Compound; Theory; Average volume per atom [A^3/atom]; observed
fluorite CdF₂; PET-OMAD-S+D3(BJ) (machine-learned potential); 12.8; volume 13.03 Å³/atom (diffraction)